BLYP predicts that the (111) surface of CrIr3 [Pm-3m] (8.7 Å film) (remark: doubtful) has a vacuum work function of 4.7 eV. r2SCAN gives the (110) In3Rh7 surface [#12] (7.7 Å thick film) a vacuum work function of 4.6 eV. LDA predicts that the (001) surface of rock-salt InSe [Fm-3m] (17.4 Å film) has a vacuum work function of 4.6 eV. In experiments on InSe (R3m), the work function is 4.5 eV ((001) face, XPS secondary-electron cutoff). WC predicts that the (100) surface of V4Pd [Fmmm] (9.2 Å film) has a vacuum work function of 3.6 eV. r2SCAN predicts that the (110) surface of HfTiSi4 [Pmma] (7.6 Å film) has a vacuum work function of 4.2 eV. r2SCAN predicts that a sheet of WReSe4 [Pmmn] (1 layer) has a vacuum work function of 4.4 eV. LDA gives the (010) In2AgNi surface [#44] (10.8 Å thick film) a vacuum work function of 4.5 eV. r²SCAN+rVV10 gives the (010) Al4Ni4CoTi surface [#8] (4.1 Å thick film) a vacuum work function of 4.8 eV. HSE06 gives a (110) thin film of Cu2La (around 13 angstroms thick, outermost copper swapped out for gold) a vacuum work function of 3.3 eV. HSE06 predicts that a (001) thin film of Al3Fe4 (film thickness ~10 Å, {100}-oriented with respect to the parent cubic axes, Ga in place of the outermost Al) (remark: doubtful) has a vacuum work function of 3.9 eV. PBEsol gives the (0001) surface of Au3Cu3Ga [P63/m] (6.7 Å film) a vacuum work function of 5.1 eV. HSE06 predicts that the (10-10) Bi2Hg surface [#164] (11.7 Å thick film) has a vacuum work function of 4.2 eV. HSE06 predicts that the (100) surface of YPt3P [I4mm] (7.9 Å film) has a vacuum work function of 4.1 eV. HSE06 gives the (100) CuPdSc surface [#63] (4.2 Å thick film) a vacuum work function of 4.0 eV. r2SCAN predicts that the (10-10) surface of LaRh2NiGa4 [R-3m] (6.0 Å film) has a vacuum work function of 4.0 eV. optB88-vdW predicts that the (100) Sn3Ag8 surface [#12] (4.5 Å thick film) has a vacuum work function of 4.4 eV. r2SCAN gives a (001) slab of VO (vanadium monoxide) [#129] (8.9 Å thick film) (remark: doubtful: this method may have relaxed the cell to another structure than the given one) a vacuum work function of 3.6 eV. LDA gives the (10-10) SnPtY surface [#189] (19.3 Å thick film) a vacuum work function of 3.6 eV. r2SCAN gives the (101) In4TaTi5 surface [#123] (11.7 Å thick film) a vacuum work function of 3.8 eV. LDA gives the (100) BiInMg2 surface [#59] (13.3 Å thick film) (remark: doubtful: the cells may differ in a second way, such as a distortion that only some of them made, so their differences needn't come from the stated change) a vacuum work function of 4.2 eV. PBEsol predicts that the (100) In4RhIr3 surface [#139] (4.6 Å thick film) has a vacuum work function of 4.7 eV. HISS predicts that a (110) film of Ti4IrCu (about 8 Å thick, with Li for the outermost Cu) (remark: doubtful) has a vacuum work function of 3.7 eV. HSE06 gives the (10-10) Co4WTa surface [#186] (4.0 Å thick film) a vacuum work function of 4.2 eV. r2SCAN predicts that the (100) CuAuSrSi2 surface [#119] (6.4 Å thick film) has a vacuum work function of 3.8 eV. r2SCAN gives the (100) La5P4S surface [#139] (8.4 Å thick film) a vacuum work function of 2.6 eV. mBEEF gives the (11-20) AlHf6N surface [#148] (12.4 Å thick film) a vacuum work function of 3.7 eV. PBEsol gives a neutral Sc vacancy in a sheet of ScSeCl (simulation box of 36 atoms) (remark: doubtful) a vacuum work function of 6.5 eV. rVV10 gives a nanosheet of Rh2BaF12 [#2] (layer number N = 1) a vacuum work function of 8.7 eV. rVV10 gives a nanosheet of ordered Hf0.4Zr0.6Se0.8Te1.2 [#8] (2 ML) a vacuum work function of 5.0 eV. r2SCAN gives the (101) PdRuTi4 surface [#123] (5.8 Å thick film) a vacuum work function of 3.4 eV. optB88-vdW predicts that the (11-20) MoTi2HfN4 surface [#164] (7.3 Å thick film) has a vacuum work function of 3.8 eV. r2SCAN gives a (010) thin film of Ru2LaB2 (around 9 angstroms thick, outermost lanthanum swapped out for cerium) (remark: doubtful) a vacuum work function of 4.0 eV.